Calculated properties

Within WC, platinum monogermanide (P$\bar{6}$m2, No. 187) (remark: doubtful: it relaxed to a cell whose proportions differ from the given one's by over 8%) is found to have a volume of 17.5 Å³/atom. Experimentally, PtGe (Pnma) has a volume of 16.08 Å³/atom (diffraction).

Ni$_{8}$PdAuSn$_{2}$ (P$\bar{1}$, No. 2) (external pressure of 5 GPa) was studied in PET-OMat-S (machine-learned potential), where its volume equals 12.8 Å³/atom.

WTi$_{2}$Al$_{3}$ (Amm2, No. 38) was studied in DFT (PBEsol), where its volume equals 15.4 Å³/atom.

V$_{2}$TaNbO$_{8}$ (Cmm2, No. 35) (magnetic ordering: ferromagnetic) was studied in DFT (PBEsol), where its volume equals 10.8 Å³/atom.

Within DFT (r2SCAN), WTeO$_{6}$ (Cmmm, No. 65) (-0.8% biaxial strain parallel to (100)) is found to have a volume of 14.4 Å³/atom.

HfNi2Si2 (I4/mmm) (-0.75% uniaxial strain along [100]) was studied in DFT (r2SCAN), where its volume equals 13.3 Å³/atom.

Within Stillinger-Weber (force field), Cd$_{6}$S$_{2}$SeTe$_{3}$ (P3m1, No. 156) (-0.8% biaxial strain parallel to (10$\bar{1}$0)) is found to have a volume of 29.4 Å³/atom.

C$_{10}$H$_{18}$ (P2$_{1}$/c, No. 14) (external pressure of 1.5 GPa) was studied in HSE06+D3, where its volume equals 6.7 Å³/atom. Experiment gives C10H18 (P21/c) at ambient pressure a volume of 7.68 Å³/atom (100 K, diffraction).

CoPd2Pt4 (R3m) was studied in EAM (force field), where its volume equals 14.4 Å³/atom.

Within GAM, BaYPb (I4/mmm, No. 139) is found to have a volume of 41.1 Å³/atom.

UCo$_{2}$ (Fd$\bar{3}$m, No. 227) was studied in optB86b-vdW, where its volume equals 13.5 Å³/atom. In the lab, it shows a volume of 14.16 Å³/atom (diffraction).

Within MACE-MPA-0 (machine-learned potential), Ca$_{4}$ZnO$_{5}$ (I4, No. 79) is found to have a volume of 13.4 Å³/atom.

orthorhombic tridymite (silica) (C222$_{1}$, No. 20) (+0.8% biaxial strain parallel to (010)) was studied in rigid-ion Morse (force field), where its volume equals 15.4 Å³/atom. When unstrained SiO2 (C2221) is measured, the volume is 15.08 Å³/atom (diffraction).

Within rVV10, beta-SnS (Cmcm) is found to have a volume of 25.4 Å³/atom. In experiments on SnS (Pnma), the volume is 24.31 Å³/atom (diffraction).

Within r2SCAN+rVV10, NbRu$_{5}$RhAl$_{5}$ (I$\bar{4}$m2, No. 119) is found to have a volume of 13.6 Å³/atom.

Within DFT (PBEsol), Ge$_{5}$SnS$_{5}$Se (P3m1, No. 156) is found to have a volume of 20.3 Å³/atom.